{"formula": "Sn2GeSi", "sg": "P-4m2", "xc": "GGA-PBEsol", "volume [A^3/atom]": 27.7}
{"formula": "CaZrHf2O7", "sg": "C2", "xc": "GGA-PBEsol", "volume [A^3/atom]": 15.2}
{"formula": "GeSi2", "sg": "I4_1/amd", "case": "(001) biaxial strain, ε = +1.6%", "xc": "PET-OMat-S (machine-learned potential)", "volume [A^3/atom]": 21.8}
{"formula": "MgZr2Al", "sg": "I4/mmm", "xc": "optB88-vdW", "volume [A^3/atom]": 20.7}
{"formula": "ordered NaBr0.25Cl0.75", "sg": "Amm2", "xc": "HSE06 hybrid DFT", "volume [A^3/atom]": 32.7}
{"formula": "GaAlNSb", "sg": "P3m1", "xc": "HSE06 hybrid DFT", "volume [A^3/atom]": 17.7}
{"formula": "Cs2SnGeF2Br4", "sg": "Pm", "xc": "r2SCAN+SOC", "volume [A^3/atom]": 31.1}
{"formula": "AsPTe3", "sg": "Cm", "xc": "DFT-LDA", "volume [A^3/atom]": 26.6}
{"formula": "CdGa2SiAs4", "sg": "I-42m", "xc": "GGA-PBEsol", "volume [A^3/atom]": 23.2}
{"formula": "Fr2KBiH2F4", "sg": "I4/mmm", "xc": "r2SCAN meta-GGA", "volume [A^3/atom]": 22.4}
{"formula": "YPt3Ge", "sg": "P4mm", "xc": "GGA-PBEsol", "volume [A^3/atom]": 18.3}
{"formula": "InScAl3N5", "sg": "R3m", "case": "uniaxial strain ε = +1.2% along [0001]", "xc": "HSE12", "volume [A^3/atom]": 12.2}
{"formula": "SiSeS", "sg": "P2/m", "xc": "r2SCAN+D3(BJ)", "volume [A^3/atom]": 19.9}
{"formula": "Mo2Ge", "sg": "P-3m1", "xc": "DFT-LDA", "volume [A^3/atom]": 14.9}
{"formula": "Mg2PN3", "sg": "Cmc2_1", "case": "uniaxial strain ε = -1% along [001]", "experiment": "unstrained Mg2PN3 (Cmc21): volume = 10.87 Å³/atom (diffraction)", "xc": "SCAN+rVV10", "volume [A^3/atom]": 10.6}
{"formula": "BaNi2Cd", "sg": "R-3m", "xc": "PET-OMat-S (machine-learned potential)", "volume [A^3/atom]": 23.6}
{"formula": "CsBe4P3", "sg": "P4/mmm", "case": "uniaxial strain ε = -1% along [100]", "xc": "MACE-MPA-0 (machine-learned potential)", "volume [A^3/atom]": 16.9}
{"formula": "NbVN2", "sg": "Pmm2", "case": "3:3 superlattice", "xc": "HSEsol", "volume [A^3/atom]": 9.4}
{"formula": "Ba3GeO5", "sg": "P-43m", "xc": "HSE12", "volume [A^3/atom]": 19.0}
{"formula": "Co4Ga3Ge", "sg": "P4/mmm", "case": "uniaxial strain ε = +1% along [110]", "xc": "HSE06 hybrid DFT", "remark": "doubtful", "volume [A^3/atom]": 12.0}
{"formula": "MgCd3SeTe3", "sg": "Pmm2", "xc": "GGA-PBEsol", "volume [A^3/atom]": 32.2}
{"formula": "LiMgBi", "sg": "P6_3mc", "xc": "PET-OMAD-S+D3(BJ) (machine-learned potential)", "volume [A^3/atom]": 23.5}
{"formula": "cubic ReO3", "sg": "Pm-3m", "experiment": "volume = 13.02 Å³/atom (diffraction)", "xc": "GGA-PBEsol", "volume [A^3/atom]": 13.1}
{"formula": "InGaP2", "sg": "Cmmm", "case": "at 3 GPa", "xc": "PBEsol+D3", "volume [A^3/atom]": 22.9}